Within DFT (r2SCAN), monoclinic LuLa3O6 in Cm (remark: doubtful) is found to have an orientationally averaged effective hole mass (harmonic average) of 2.752 m0.

trigonal ordered In0.125Ga0.875Se in P3m1 (+2.4% shear strain between [1-100] and [0001]) was studied in r2SCAN+rVV10, where its orientationally averaged effective hole mass (harmonic average) equals 0.305 m0.

Within DFT-LDA, Pb4HgS5 in I-4m2 is found to have an orientationally averaged effective hole mass (harmonic average) of 0.631 m0.

Within DFT (PBE), tetragonal Nb2TaK3O9 in P4mm is found to have an orientationally averaged effective hole mass (harmonic average) of 1.775 m0.

monoclinic ZnCdMg2S4 in Pm was studied in DFT (PBE), where its orientationally averaged effective hole mass (harmonic average) equals 0.567 m0, its arithmetic mean of the Voigt and Reuss shear moduli equals 20.95 GPa and its E_VRH equals 56.03 GPa.

Ga2AlPAs2 in Imm2 was studied in mBJ, where its orientationally averaged effective hole mass (harmonic average) equals 0.266 m0.

Within DFT (PBE), CsBrF in I4/mmm (+0.75% biaxial strain in the (001) plane) (remark: doubtful) is found to have an orientationally averaged effective hole mass (harmonic average) of 3.078 m0.

A two-dimensional (2D) nanosheet of PbS (lead sulphide) was studied in DFT (PBEsol), where its orientationally averaged effective hole mass (harmonic average) equals 0.157 m0.

trigonal MoWSSe3 in P3m1 (-0.75% biaxial strain in the (0001) plane) was studied in PBE+D3(BJ), where its orientationally averaged effective hole mass (harmonic average) equals 0.894 m0, its total energy per atom referenced to zero strain equals 1.747 meV/atom and its mean in-plane stress (negative in compression) equals -1.858 GPa.

Within DFT (r2SCAN), trigonal MnCdS2 in P-3m1 (remark: not the ground state; doubtful) is found to have an orientationally averaged effective hole mass (harmonic average) of 0.675 m0.

monoclinic AlInCu2O4 in P2/m (-1.6% biaxial strain in the (001) plane) was studied in PBEsol+U (remark: doubtful), where its orientationally averaged effective hole mass (harmonic average) equals 1.248 m0.

Within rev-vdW-DF2, monoclinic ordered SnS0.75Se1.25 in Cm is found to have an orientationally averaged effective hole mass (harmonic average) of 0.823 m0.

trigonal ordered WSe1.75Te0.25 in P3m1 (+2% biaxial strain in the (0001) plane) was studied in GFN1-xTB (tight binding), where its orientationally averaged effective hole mass (harmonic average) equals 0.648 m0, its total energy per atom referenced to zero strain equals 8.933 meV/atom and its mean in-plane stress (negative in compression) equals 3.654 GPa.

tetragonal TiSnPbSrO6 in I-4 (-1.5% biaxial strain in the (100) plane) was studied in DFT (PBE) (remark: doubtful), where its orientationally averaged effective hole mass (harmonic average) equals 1.319 m0.

fluorite titania was studied in r2SCAN+SOC, where its orientationally averaged effective hole mass (harmonic average) equals 0.571 m0. In the lab, TiO2 (anatase, I41/amd) shows a hole mass of 0.8 m_e.

trigonal ordered Ge0.5Si0.5O2 in P321 was studied in DFT (PBEsol) (remark: doubtful), where its orientationally averaged effective hole mass (harmonic average) equals 2.146 m0.

rhombohedral Sc2BiLaO6 in R32 was studied in PBEsol+U, where its orientationally averaged effective hole mass (harmonic average) equals 3.836 m0.

Within DFT-LDA, Bi2O2Se in I4/mmm (at 1.5 GPa) is found to have an orientationally averaged effective hole mass (harmonic average) of 0.474 m0. In the lab, Bi2O2Se (I4/mmm) at ambient pressure shows a hole mass of 0.3 m_e (single crystal, transverse, ARPES).

trigonal YLuO3 in P3m1 was studied in DFT-LDA, where its orientationally averaged effective hole mass (harmonic average) equals 0.805 m0, its arithmetic mean of the Voigt and Reuss shear moduli equals 57.89 GPa, its E_VRH equals 156.2 GPa, its C11 equals 293.0 GPa and its C12 equals 173.7 GPa.

tetragonal RbCsGe2I6 in P4/mmm was studied in DFT (PBEsol) (remark: doubtful: the gap is so narrow that the bands may be inverted), where its orientationally averaged effective hole mass (harmonic average) equals 0.026 m0.

Within DFT (r2SCAN), rhombohedral TaBiBa2O6 in R-3 (remark: doubtful) is found to have an orientationally averaged effective hole mass (harmonic average) of 0.405 m0.

natroxalate (NaCO2) was studied in GLLB-SC (remark: doubtful), where its orientationally averaged effective hole mass (harmonic average) equals 3.109 m0.

monoclinic ordered Sn0.75Ge0.25O in C2/m (+3% uniaxial strain along [001]) was studied in rev-vdW-DF2, where its orientationally averaged effective hole mass (harmonic average) equals 2.248 m0, its total energy per atom referenced to zero strain equals 0.938 meV/atom and its stress along the uniaxial loading direction (positive for tension) equals 0.795 GPa.

La2YLuO6 in P3m1 (+1% uniaxial strain along [0001]) was studied in DFT (PBE) (remark: doubtful), where its orientationally averaged effective hole mass (harmonic average) equals 1.221 m0.